- Cu1 Ga1 O3 S1 Sr2 (P4/nmm): DFT-HSE06 calculated VBM–CBM gap 2.04 eV [experiment: band gap 2.43 eV (powder, diffuse reflectance)]